{"compound": "Cd2SnGeAs4", "space_group": "I-4", "method": "TM", "volume [Å³/atom]": 26.4}
{"compound": "YPd3Al2", "space_group": "P6/mmm", "method": "DFT (PBEsol)", "volume [Å³/atom]": 17.1}
{"compound": "Mg4LiAg2", "space_group": "R-3m", "method": "DFT (PBEsol)", "volume [Å³/atom]": 19.7}
{"compound": "RhCo4", "space_group": "R-3m", "method": "hybrid DFT (HSE06)", "volume [Å³/atom]": 12.2}
{"compound": "Sn2ZnO3", "space_group": "C2/m", "method": "MACE-MPA-0 (machine-learned potential)", "volume [Å³/atom]": 16.9}
{"compound": "ordered Mg0.5Zn0.5Ga3", "space_group": "P4/mmm", "method": "hybrid DFT (HSE06)", "volume [Å³/atom]": 18.0}
{"compound": "C15 LaIr2", "expt.": "volume = 18.92 Å³/atom (diffraction)", "method": "DFT (PBEsol)", "volume [Å³/atom]": 18.6}
{"compound": "MgHfIr2", "space_group": "Fm-3m", "method": "DFT-LDA", "volume [Å³/atom]": 15.4}
{"compound": "HfSnS4", "space_group": "P-3m1", "method": "vdW-DF-cx", "volume [Å³/atom]": 22.0}
{"compound": "ordered Si0.125Ge0.875", "space_group": "P3m1", "method": "PET-MAD-S 1.6 (machine-learned potential)", "volume [Å³/atom]": 22.6}
{"compound": "SrPt2Zn3", "space_group": "P6/mmm", "method": "PET-MAD-S 1.6 (machine-learned potential)", "volume [Å³/atom]": 18.5}
{"compound": "rhombohedral Al4C3", "system": "uniaxial strain ε = +1.2% along [11-20]", "expt.": "unstrained Al4C3 (R-3m): volume = 11.42 Å³/atom (diffraction)", "method": "PET-OMAD-S (machine-learned potential)", "volume [Å³/atom]": 11.6}
{"compound": "InGeSb2", "space_group": "R-3m", "method": "LAK", "volume [Å³/atom]": 28.1}
{"compound": "A15 Ti3Pt", "system": "biaxially strained by +1% in the (111) plane", "expt.": "unstrained Ti3Pt (Pm-3n): volume = 15.91 Å³/atom (diffraction)", "method": "DFT (PBEsol)", "volume [Å³/atom]": 15.6}
{"compound": "AlN", "space_group": "P42/mnm", "system": "biaxially strained by +1% in the (110) plane", "expt.": "unstrained AlN (P63mc): volume = 10.43 Å³/atom (diffraction)", "method": "PET-MAD-S 1.6+D3(BJ) (machine-learned potential)", "volume [Å³/atom]": 10.9}
{"compound": "ordered Si0.5Ge0.5N", "space_group": "Pmn21", "method": "r²SCAN+D3(BJ)", "volume [Å³/atom]": 13.4}